At the PET-MAD-S 1.6 (machine-learned potential) level, AlB2-type zirconium boride (+1.6% [11-20] uniaxial strain, lateral dimensions fixed) shows an energy relative to the unstrained cell of 3.423 meV/atom and a uniaxial stress, positive in tension of 6.559 GPa.
According to HSE06@PBE, antifluorite rubidium sulphide has a theoretical band gap of 3.00 eV.
At the DFT-PBE level, CdPbSe2 in P-4m2 shows a hole mass (harmonic mean over directions) of 0.683 m_e.
According to DFT-PBEsol, L10 AuCu in P4/mmm, tetragonal has a density of states within about 0.2 eV of the Fermi level of 0.300 states/eV per atom, a mean Fermi velocity of 9.608 10⁵ m/s, a Drude plasma energy (mean over directions) of 8.216 eV, a Drude plasma energy (in the basal plane) of 8.140 eV, a Drude plasma energy (along c) of 8.367 eV and a resistivity times mean free path, ρλ (mean over directions) of 8.251 10⁻¹⁶ Ω m².
According to DFT-PBE, lonsdaleite elemental silicon ((0001) biaxial strain, ε∥ = +3%, ε⊥ = 0) has an energy relative to the unstrained cell of 24.63 meV/atom and a mean in-plane stress, positive in tension of 6.032 GPa.
At the DFT-PBE level, Li3Sb in Fm-3m (-0.5% uniaxial strain along [111]) shows a theoretical smallest direct gap of 2.350 eV. Experiment gives Li3Sb (Fm-3m) a smallest direct gap of 3.1 eV (film, optical).
At the DFT-PBEsol level, D022 titanium trialuminide in I4/mmm, tetragonal (under uniaxial strain of +1% in the [110] direction) shows a mean transverse strain of -0.106 %.
According to DFT-r2SCAN, IrCuAl4 in I422 has a density of states within about 0.2 eV of the Fermi level of 0.324 states/eV per atom, a Drude plasma energy (mean over directions) of 5.770 eV, a Drude plasma energy (in the basal plane) of 6.133 eV, a Drude plasma energy (along c) of 4.965 eV, a resistivity times mean free path, ρλ (mean over directions) of 12.00 10⁻¹⁶ Ω m² and a resistivity times mean free path, ρλ (in the basal plane) of 10.61 10⁻¹⁶ Ω m².
At the MS2 level, Ba2GeO4 in I4/mmm (on the lattice of Ba2SnO4) shows a theoretical smallest direct gap of 2.689 eV.
At the DFT-PBE level, cubic Hf3NbC4 in Pm-3m, cubic shows a transverse speed of sound in a polycrystal of 4.140 km/s and an elastic Debye temperature of 590.5 K.
At the DFT-PBE level, hexagonal ordered Zr0.5Ti0.5N in P-6m2, hexagonal shows a density of states within about 0.2 eV of the Fermi level of 0.273 states/eV per atom and a mean Fermi velocity of 4.250 10⁵ m/s.
At the PET-OMAD-S (machine-learned potential) level, CaCN2 in R-3m shows a volume of 14.3 Å³/atom. Experiment gives it a volume of 14.54 Å³/atom (diffraction).
According to HSE06@PBE, cubic perovskite RbZnF3 in Pm-3m (on the lattice of KZnF3) has a theoretical band gap of 6.48 eV.
At the DFT-PBEsol level, trigonal AgAl in P-3m1, trigonal shows a density of states within about 0.2 eV of the Fermi level of 0.303 states/eV per atom, a shear modulus (Hill average) of 25.21 GPa, a Young's modulus (Hill average) of 69.85 GPa, an elastic constant C11 of 142.6 GPa, an elastic constant C12 of 80.05 GPa and an elastic constant C13 of 77.25 GPa.
At the DFT-r2SCAN level, wurtzite ZnO in P63mc shows a hole mass (harmonic mean over directions) of 0.553 m_e. In experiments on it, the hole mass is 0.59 m_e (wurtzite, single value).
At the rev-vdW-DF2 level, TaNbAg2 in P4/mmm shows a volume of 17.2 Å³/atom.
According to DFT (LDA), B2 SiRu has a volume of 12.2 Å³/atom.
At the optB86b-vdW level, alpha-B in R-3m (-1% biaxial strain in the (0001) plane) shows a hole mass (harmonic mean over directions) of 0.279 m_e, an energy relative to the unstrained cell of 2.683 meV/atom and a mean in-plane stress, positive in tension of -5.866 GPa. Experimentally, unstrained B (β-rhombohedral, R-3m) has a hole mass of 1.8 m_e.
According to DFT-PBE, cubic Li4H3Cl in Pm-3m, cubic has a volume of 11.5 Å³/atom.
According to revTPSS, cubic dirubidium selenide (biaxially strained by -1.5% in the (001) plane) has an energy relative to the unstrained cell of 1.751 meV/atom and a mean in-plane stress, positive in tension of -0.426 GPa.
According to DFT-PBEsol, L12 MgAg3 (biaxially strained by -2.4% in the (001) plane) (remark: doubtful: the k-mesh, or the interpolation on it, may be too coarse) has a resistivity from phonons at 300 K (in the basal plane) of 3.084 μΩ cm, a resistivity from phonons at 300 K (along c) of 2.857 μΩ cm, an electron-phonon coupling constant λ of 0.183 and an electrons' mean free path at 300 K of 29.08 nm.
According to DFT-PBE, aluminium nitride has a volume of 10.7 Å³/atom. In experiments on AlN (P63mc), the volume is 10.43 Å³/atom (diffraction).
According to PBE+D3(BJ), berndtite (tin(IV) sulfide) in P-3m1, trigonal (biaxially strained by -0.8% in the (0001) plane) (remark: doubtful) has a strain normal to the (0001) plane of 0.531 %.
At the DFT-PBEsol level, rock-salt RbI in Fm-3m (at 2 GPa) shows a volume of 42.7 Å³/atom. In the lab, RbI (Fm-3m) at ambient pressure shows a volume of 49.21 Å³/atom (diffraction).